Compound, Symmetry, Case, expt., Theory, Remark, Result
Mg3SeTe2, "Immm, no. 71", -, -, PET-MAD-S 1.6 (machine-learned potential), -, V/N 24.4 Å3/atom
ZrN, P63/mmc, "(10-10) surface, 8.3 Å film", -, DFT-PBE, -, average nearest-neighbor distance 2.242 Å; slab thickness between the outermost nuclei 6.913 Å; minimum nearest-neighbour distance 2.206 Å
GaAl6As7, "Cm, no. 8", "V_As^{0} (site 6 of 7), 42-atom cell", -, PBE+D3, "doubtful: the moment doesn't fit the electron count, so bands are partly filled on this k-mesh", cell spin magnetic moment 0.751 Bohr magnetons; largest local magnetic moment (spin contribution) 0.066 Bohr magnetons
NaAlSi, P4/nmm, "Sn substituting for Al, 1 in 8", -, DFT-PBE, doubtful: it includes the strain energy of another functional's geometry, energy of substitution 0.93 eV
Hf2ZrCN2, "Imm2, no. 44", "V_Hf^{0} (site 1 of 2), 30-atom cell, from the pure elements", -, DFT-r2SCAN, -, defect formation energy 3.94 eV
PtCoO2, R-3m, "Cu substituting for Co, 25% Cu", -, DFT-r2SCAN, doubtful, cell spin magnetic moment 1.674 Bohr magnetons
MoSSe, P-3m1, "sheet, 4 layers", -, PBE+D3(BJ), -, VBM depth below vacuum 5.31 eV
WMoSi4, Cmmm, "(100) surface, 9.1 Å film", -, DFT-PBEsol, doubtful: it includes the strain energy of another functional's geometry, surface formation energy 2.50 J m-2
TaV2C3, "Immm, no. 71", -, -, DFT-PBEsol, -, N(E) within ~0.4 eV of EF 0.540 states/eV per atom
AgCuF4, "P21/c, no. 14", "freestanding sheet, 1 layer", -, MS2, doubtful: it includes the strain energy of another functional's geometry, formation energy per atom -1.11 eV/atom
LuGaO3, "P63cm, no. 185", "Ti_Lu (site 1 of 2), 1 in 6", -, DFT-PBEsol, "doubtful: the moment doesn't fit the electron count, so bands are partly filled on this k-mesh", cell spin magnetic moment 0.813 Bohr magnetons; largest local magnetic moment (spin contribution) 0.532 Bohr magnetons
AlB2-type MnB2, "P6/mmm, no. 191", "Fe_Mn, 1 in 8", -, DFT-PBE, -, energy of substitution 0.74 eV
ZrGeSi4N8, "Pm, no. 6", -, -, PET-OMAD-S (machine-learned potential), -, formation energy per atom -1.03 eV/atom
Cd2AsBr, "R3m, no. 160", "freestanding sheet, 4 layers", -, PBE+D3(BJ), -, energy of cleavage 0.30 J m-2
Zn, "Cmcm, no. 63", -, Zn (P63/mmc): volume 15.21 Å³/atom (diffraction), PET-MAD-S 1.6 (machine-learned potential), doubtful: it relaxed to a cell whose proportions differ from the given one's by over 8%, V/N 15.1 Å3/atom
MgZn3O4, Pm-3m, "neutral Zn-on-Mg antisite, 32-atom cell", "MgZn3O4 (alloy, P63mc): band gap 3.83 eV (film, optical absorption)", PBE0@PBE, -, calculated widest DOS gap near the Fermi level EF 3.732 eV; calculated HOMO-LUMO energy gap ΔEHL 3.732 eV
Cs2Rb2Au7Sn2, "R3m, no. 160", -, -, DFT-PBEsol, -, formation energy per atom -0.31 eV/atom
Li4AgCuBi2, R3m, -, -, SCAN, doubtful: it includes the strain energy of another functional's geometry, formation energy per atom -0.39 eV/atom
wurtzite CdO, "P63mc, no. 186", "(11-20) surface plane, 3.6 Å film", -, DFT-PBEsol, -, average nearest-neighbor distance 2.203 Å; slab thickness between the outermost nuclei 1.227 Å; minimum nearest-neighbour distance 2.203 Å
InGa3Se4, "Cm, no. 8", "freestanding sheet, 1 layer", -, DFT (LDA), -, me* 0.15 m_e
InGaPSb, "P3m1, no. 156", "O_i^{0}, 36-atom cell", -, DFT-PBE, -, maximum change in position of a host atom 0.472 Å
Zr2Ni, I4/mcm, "(101) surface, 8.0 Å film", -, DFT-PBE, -, N(E) within ~0.2 eV of EF 1.217 states/eV per atom
TiGe3O8, Immm, -, -, DFT-PBE, -, average distance d_avg from Ti to the 6 nearest atoms 1.960 Å
HfVO4, -, "film with its surfaces parallel to the (110) planes, about 7 Å thick ({100} on the underlying tetragonal axes)", -, DFT-r2SCAN, -, EA 5.10 eV